rhombohedral KNbO3 in R3m was studied in GW (G₀W₀@LDA), where its calculated energy band gap equals 4.0 eV.
Within HSE06@PBE, α-ZrNI is found to have a calculated energy band gap of 2.4 eV.
W3NbGeSi7 in #107 was studied in DFT-PBEsol, where its calculated energy band gap equals 0.0 eV.
ZB GaAs ((110) biaxial strain, ε = +2%) was studied in PW91 (remark: doubtful: the gap is so narrow that the bands may be crossed or inverted), where its calculated energy band gap equals 0.1 eV. When unstrained GaAs (zincblende, F-43m) is measured, the band gap is 1.42 eV (300 K, spectroscopic ellipsometry).
Within revPBE, Ba2ScNbO6 in #139 (lattice parameters set to Sr2ScNbO6 values) is found to have a calculated energy band gap of 2.8 eV.
ordered W0.5Mo0.5S0.25Se1.75 in #156 ((0001) biaxial strain, ε = -0.8%) was studied in optB88-vdW, where its calculated energy band gap equals 0.6 eV.
Within DFT-PBE, a two-dimensional (2D) nanosheet of ordered Sn0.5Ge0.5Sb2Te4 (uniaxial ε = +2% along the shortest lattice translation) is found to have a calculated energy band gap of 0.5 eV.
CuP2SbSe6 in #163 was studied in PBE0, where its calculated energy band gap equals 2.1 eV.
Within hybrid DFT (HSE06), Ag3NbSe4 in #215 is found to have a calculated energy band gap of 2.2 eV.
Within optB88-vdW, AlBNSb in Cm is found to have a calculated energy band gap of 0.0 eV.
HfGe2SiO8 in #47 was studied in DFT (r2SCAN), where its calculated energy band gap equals 2.2 eV.
Within DFT (LDA), WTa3Se2Te6 in #156 is found to have a calculated energy band gap of 0.0 eV.
La2NiTiO6 in #123 (external pressure of 6 GPa) was studied in PBE+U, where its calculated energy band gap equals 0.0 eV.
Within hybrid DFT (HSE06), ordered SrZr0.5Ti0.5O3 in #87 ((110) biaxial strain, ε = +3%) is found to have a calculated energy band gap of 3.9 eV.
Within DFT-PBE, Si7C in #38 ((001) biaxial strain, ε = -1.2%) is found to have a calculated energy band gap of 0.0 eV.
MnCoC2O6 in R-3 was studied in HSE03 (remark: doubtful: the step to a band edge, which was taken from another method's bands, may not hold here), where its calculated energy band gap equals 3.6 eV.
HfTa2Nb2Ge5 in R3m was studied in rVV10, where its calculated energy band gap equals 0.0 eV.
Ni in Fm-3m (+2.4% biaxial strain in the (111) plane) was studied in LAK, where its calculated energy band gap equals 0.0 eV. Experimentally, unstrained Ni (Fm-3m) has a band gap of 0 eV (a metal, no gap).
ordered Hg0.25Zn0.75S in #156 ((0001) biaxial strain, ε = -1.5%) was studied in mBJ, where its calculated energy band gap equals 1.9 eV.
Within GW (G₀W₀@PBE), ordered Al0.5Ga0.5As in #156 is found to have a calculated energy band gap of 1.5 eV.
Within DFT (r2SCAN), ordered ZrSi0.5Ge0.5 in #71 is found to have a calculated energy band gap of 0.0 eV.
Within HSE06@PBE, HgZn3Te4 in Amm2 is found to have a calculated energy band gap of 1.4 eV.
Within DFT (LDA), WMoC in #156 (uniaxial strain ε = -3% along [1-100]) is found to have a calculated energy band gap of 0.0 eV.
SiO2 in #182 (+1.5% biaxial strain in (11-20), no Poisson relaxation) was studied in HSE06@PBE, where its calculated energy band gap equals 7.2 eV. As measured, unstrained SiO2 (amorphous) has a band gap of 8.9 eV (approximate).
Within hybrid DFT (HSE06), La2CoSnO6 in #225 (external pressure of 10 GPa) is found to have a calculated energy band gap of 0.0 eV.
Within HSE06@PBE, ordered CaBr0.5I1.5 in #156 is found to have a calculated energy band gap of 4.8 eV.
InSb in #216 (lattice parameters set to GaSb values) was studied in DFT (r2SCAN), where its calculated energy band gap equals 1.2 eV. In the lab, unstrained InSb (sphalerite, F-43m) shows a band gap of 0.18 eV (at Γ).
MgHf2O5 in #63 (uniaxial strain ε = +1.5% along [001]) was studied in DFT-PBEsol, where its calculated energy band gap equals 4.9 eV.
Within hybrid DFT (HSE06), NaNbSeS in #187 (uniaxial strain ε = -2.25% along [0001]) (remark: doubtful: the step to a band edge, which was taken from another method's bands, may not hold here) is found to have a calculated energy band gap of 1.1 eV.
Within DFT-PBEsol, Pb2SnTiO6 in #99 ((001) biaxial strain, ε = +2%) is found to have a calculated energy band gap of 2.2 eV.
Mg2OsH6 in #225 ((111) biaxial strain, ε = -1%) was studied in DFT (r2SCAN), where its calculated energy band gap equals 3.8 eV.
Within HSE06@PBE, rock salt NaCl (uniaxial strain ε = +2% along [001]) is found to have a calculated energy band gap of 6.4 eV. Experiment gives unstrained NaCl (Fm-3m) a band gap of 8.5 eV.